Sn2GeSiO8 in C2/m, neutral Si-on-Sn antisite, 36-atom cell, from the pure elements by r²SCAN (remark: doubtful) -> ΔEf -2.49 eV
alpha-quartz SiO2 in P3121, (0001) surface, 9.1 Å film by LDA -> ionisation energy 8.66 eV [observed: SiO2 (amorphous): ionisation energy = 9.4 eV]
InAlSb2 in I-42d, Te substituting for Sb, 1 in 16 by GGA-PBE -> theoretical widest band gap in the vicinity of the Fermi level 0.423 eV, theoretical energy of the lowest unoccupied state relative to the highest occupied state 0.000 eV
VCoSb in F-43m, cubic, vanadium-site W, 1 out of 8 by GGA-PBEsol -> D(E) averaged from about 0.4 eV below to about 0.4 eV above EF 1.006 states/eV per atom, spin polarization near the Fermi level 82.61 %, total spin moment ms of the cell 8.996 μB, highest spin moment of any atom 1.418 μB
GeBi2Te4, neutral missing Bi atom (site 1 of 2) in a sheet, in-plane strain εxx = εyy = +1%, 28 atoms per cell by GGA-PBE (remark: doubtful) -> electron work function 5.30 eV
Zr2CSe in R-3m, rhombohedral, neutral Se antisite on the C site, calculated in a cell of 28 atoms by GGA-PBEsol -> mean radial shift ⟨Δr⟩ of the defect's first neighbours (negative if inward) 0.239 Å, maximum host-atom displacement 0.250 Å
FeCo3 in P-6m2, hexagonal, (11-20) surface, film thickness 6.1 Å by GGA-PBEsol (remark: doubtful) -> spin polarization near the Fermi level -62.09 %
HfSSe in P-3m1 by PBE+D3(BJ) -> ΔEf -1.52 eV per atom
PtAu in P4/mmm by GGA-PBEsol -> mean atomic volume 16.0 Å³ per atom
ZrHfTi2O8 in C222, orthorhombic by LDA+U -> electron band mass 0.80 m0
Ni2Al5 in I4/mmm, tetragonal by r²SCAN -> D(E) averaged from about 0.4 eV below to about 0.4 eV above EF 0.323 states/eV per atom
HfO2 in P4_2/nmc, tetragonal by vdW-DF-cx -> mean atomic volume 11.0 Å³ per atom [observed: HfO2 (P21/c): volume = 11.53 Å³/atom (diffraction)]
ferroelectric LiNbO3 in R3c, rhombohedral, (11-20) surface, film thickness 5.1 Å by LDA -> ionisation energy 6.94 eV
PaSO in F-43m, cubic, S-site N, 1 out of 8 by r²SCAN -> a-axis length 5.996 Å, average distance from the dopant site to its 4 nearest neighbors 2.243 Å, volumetric strain based on volume per atom -1.557 %
In2GaAlO4 in P-3m1, neutral Al interstitial, 32-atom cell by PBE+D4 -> theoretical energy of the lowest unoccupied state relative to the highest occupied state 0.000 eV
InAl2P2As in Imm2, orthorhombic, (100) surface, film thickness 6.0 Å by GGA-PBE -> theoretical lowest direct bandgap 0.747 eV